DFT results

## trigonal O6 Sr1 Te1 Zr1 (P312, #149)
DFT (r2SCAN) results
volume per atom: 14.9 A^3/atom

## trigonal Al1 Ga11 O18 (P3, #143)
DFT (r2SCAN) results
volume per atom: 9.5 A^3/atom

## tetragonal Cu1 Ga1 I4 (I-4, #82)
hybrid DFT (HSE06) results
volume per atom: 40.4 A^3/atom
experiment: volume = 35.91 Å³/atom (diffraction)

## LiAlO2 (I-42d)
PBE0 results
volume per atom: 10.1 A^3/atom
experiment: LiAlO2 (P41212): volume = 10.52 Å³/atom (diffraction)

## trigonal As1 Au8 Cu1 (P-31m, #162)
DFT (PBEsol) results
volume per atom: 18.1 A^3/atom

## orthorhombic Li1 O1 Rb1 (Pnma, #62)
hybrid DFT (HSE06) results
volume per atom: 17.9 A^3/atom
experiment: volume = 17.11 Å³/atom (diffraction)

## K2Ge2O5 (P21/c)
hybrid DFT (HSE06) results
volume per atom: 17.9 A^3/atom

## cubic As7 Ga8 Sb1 (F-43m, #216)
DFT (r2SCAN) results
volume per atom: 23.5 A^3/atom

## rhombohedral Al1 P1 Se6 Si3 (R3m, #160)
r2SCAN+rVV10 results
volume per atom: 26.1 A^3/atom

## orthorhombic Ga1 Ge1 Nb1 (Cmcm, #63)
BEEF-vdW results
volume per atom: 16.7 A^3/atom

## Y3Ni2Cu9 (Immm)
DFT (r2SCAN) results
volume per atom: 15.2 A^3/atom

## PrNiSn3 (Cmmm)
DFT (r2SCAN) results
volume per atom: 24.0 A^3/atom